First-principles data

Compound  Symmetry  System  Method  Remark  Computed direct band gap [eV]  experiment
ScGaAl₂O₆  R3  -  PBE  -  4.196  -
HgTeWO₆  P4̄2₁m  -  PBE0@PBE  -  4.817  -
BaPbHf₂S₆  P4/mmm  -  revTPSS  -  0.930  -
Li₄NH  I4₁/a  (100) biaxial strain, ε = +2%  PBE0@PBE  -  3.995  -
wurtzite GaP  -  (101̄0) plane strained biaxially by +2%, remaining dimensions unchanged  GW (G₀W₀@PBEsol)  -  2.015  GaP (P63mc): band gap = 2.19 eV (nanostructure, film, 10 K, photoluminescence excitation)
SnSe₂  -  nanosheet, isotropic in-plane strain of +2.4%  PBE  -  1.098  -
HfZrO₄  Pc  (010) biaxial strain, ε = +1%  HSE06@PBE  -  5.796  -
HfO₂  P4₂/nmc  -  HSE06  -  6.377  HfO2 (phase not stated): smallest direct gap = 5.9 eV
InCl  Cmcm  +2.4% uniaxial strain along [010], other dimensions held  HSE06@PBE  -  1.612  -
SiSn  R3m  -  HSE06  -  1.053  -
BN  Fmm2  -1% uniaxial strain along [010]  TASK  -  6.099  BN (hexagonal (layered), P63/mmc): smallest direct gap = 6.42 eV (film, 300 K, photocurrent excitation spectroscopy)
MgZnO2  Ima2  +0.75% uniaxial strain along [010]  HSE06@PBE  -  3.577  MgZnO2 (alloy, P63mc): band gap = 4.5 eV (film)
W3MoSe7Te  Cm  -  PBE0  -  2.335  -
NaSbS₃  R3c  -  HSE06@PBE  -  0.937  -
BaMg₂P₂  P3̄m1  (101̄0) plane strained biaxially by +2.4%, remaining dimensions unchanged  HSE06@PBE  -  2.312  -
SbI₃  P6₃  -3.6% [112̄0] uniaxial strain, lateral dimensions fixed  GLLB-SC  -  2.666  unstrained SbI3 (R-3): band gap = 2.3 eV
WMoSe₄  -  nanosheet, +1.2% in-plane uniaxial strain perpendicular to the shortest lattice vector  LAK  -  1.690  -
CdZnSeTe  Pmm2  (001) plane strained biaxially by +2%, remaining dimensions unchanged  PBE  -  0.661  -
MgSO₄  F4̄3m  under 1.5 GPa  r2SCAN  -  6.146  -
Ta₂O₅  Cmmm  shear strain of +4.5% between the [010] and [100] directions  PBE  -  3.027  unstrained Ta2O5 (Amm2): band gap = 4.0 eV (powder, diffuse reflectance)
MgSiN₂  R3m  at the lattice parameters of MgGeN₂  HSE03  -  2.234  MgSiN2 (Pna21): smallest direct gap = 6.35 eV (film, optical transmittance)
rock-salt PbTe  Fm3̄m  -  HSE03  -  0.939  smallest direct gap = 0.32 eV (rocksalt, 300 K)
ZrSnGeSi₃N₈  R3m  +2.4% [0001] uniaxial strain, lateral dimensions fixed  PBE0@PBE  -  2.590  -
Ti₃SSe₅  -  nanosheet, at the lattice parameters of Mo₃SSe₅  PBE  doubtful: the gap is so narrow that the bands may be crossed or inverted  0.083  -